Ba4Ir3O10 (Cmce) was studied in r2SCAN, where its spin polarisation of current equals -100 %.
Within HSE06, SrLiKCl4 (P2_1/m, No. 11) is found to have a calculated least direct gap of 6.45 eV and a calculated band gap with spin-orbit coupling of 6.45 eV.
Ru2MgY3 (P4/mmm, No. 123) was studied in r2SCAN, where its mean Bader charge (Y) equals 1.41 e, its mean Bader charge (Mg) equals -0.35 e and its mean Bader charge (Ru) equals -1.94 e.
TaCs2SBr5 (I4mm, No. 107) was studied in r2SCAN+rVV10 shifted to the HSE06 gap, where its refractive index at long wavelengths equals 2.01, its electronic permittivity equals 4.04, its refractive index at 589 nm equals 2.11, its birefringence at long wavelengths equals 0.083, its birefringence at 589 nm equals 0.100 and its Abbe number equals 13.
zircon-type ScVO4 (I41/amd) was studied in r2SCAN, where its bulk modulus equals 165 GPa. As measured, ScVO4 (I41/amd) has a bulk modulus of 178 GPa (zircon, 300 K, high-pressure powder XRD).
inverse spinel Zn2SnO4 (Imma) was studied in r2SCAN, where its distance to the next valence band equals 0.23 eV.
AuAgLaSr (Amm2, No. 38) was studied in r2SCAN, where its bulk modulus equals 48 GPa.
Within r2SCAN, SrCuHF6 (P-1, No. 2) is found to have an electrons per atom (filled shells, Cu 3d) of 8.8, a band centre from the valence band top (filled shells, Cu 3d) of -2.14 eV, an electrons per atom (filled shells, H 1s) of 0.3, a band centre from the valence band top (filled shells, H 1s) of -5.70 eV, an electrons per atom (filled shells, F 2p) of 5.6 and a band centre from the valence band top (filled shells, F 2p) of -2.09 eV.
In4Hf2Y (I4/mmm, No. 139) was studied in r2SCAN, where its wavelength (dip in reflectance) equals 740 nm and its reflectance (dip in reflectance) equals 46 %.
Within r2SCAN+rVV10, C11H11N5O7 (Cc, No. 9) is found to have a mean Bader charge (C) of 0.37 e, a mean Bader charge (H) of 0.16 e, a mean Bader charge (O) of -0.60 e and a mean Bader charge (N) of -0.33 e.
Within r2SCAN+U, Na2FeTeO6 (R3) is found to have a field gradient Vzz (Fe) of 1.89 ×10²¹ V/m², a field gradient's asymmetry (Fe) of 0.69, a field gradient Vzz (Te) of 5.78 ×10²¹ V/m² and a field gradient's asymmetry (Te) of 0.90.
Pd4SrTe2 (P4_2/mnm, No. 136) was studied in r2SCAN, where its interband ε2 (3 eV) equals 8.4 and its interband ε2 (5 eV) equals 5.8.
CuRb3F5 (P4/mbm, No. 127) was studied in r2SCAN+U, where its net moment equals 0.11 μB/atom.
TaBiCa2O6 (P2_1/m, No. 11) was studied in r2SCAN, where its volume equals 13.6 Å³/atom.
Within r2SCAN, Ga3TiZr5 (P6_3/mcm, No. 193) is found to have a states at the Fermi level per eV per atom of its element (Zr 4d) of 0.98, a states at the Fermi level per eV per atom of its element (Ti 3d) of 0.67, a states at the Fermi level per eV per atom of its element (Ga 4s) of 0.020 and a states at the Fermi level per eV per atom of its element (Ga 4p) of 0.19.
Within r2SCAN+U, NbCrO4 (Pbcn, No. 60) is found to have a mean Bader charge (Cr) of 1.93 e, a mean Bader charge (Nb) of 2.87 e and a mean Bader charge (O) of -1.20 e.
Within r2SCAN, NbTa (Cmmm, No. 65) is found to have an energy of formation of 0.00 eV/atom.
GaCuCaGe2 (I-4m2, No. 119) was studied in r2SCAN, where its states at the Fermi level equals 0.21 per eV per atom.
AgPdCa2 (P2_1/m, No. 11) was studied in r2SCAN, where its interband ε2 (3 eV) equals 6.0 and its interband ε2 (5 eV) equals 3.0.
Ni2Y7Se2 (Imm2, No. 44) was studied in r2SCAN, where its Curie Weiss temperature equals 45 K.
Within r2SCAN, PtRh2W2 (C2/c, No. 15) is found to have a mean Bader basin volume (W) of 13.7 Å³, a mean Bader basin volume (Rh) of 14.7 Å³ and a mean Bader basin volume (Pt) of 17.0 Å³.
Within r2SCAN, Y2H4S (R-3m, No. 166) is found to have a volume of 11.9 Å³/atom.
LaSiF7 (P2_1/c, No. 14) was studied in r2SCAN, where its mean Bader basin volume (La) equals 17.6 Å³, its mean Bader basin volume (Si) equals 2.3 Å³ and its mean Bader basin volume (F) equals 14.1 Å³.
Within r2SCAN+rVV10, BiZnSr2Sb (Cmc2_1, No. 36) is found to have a bulk modulus of 35 GPa.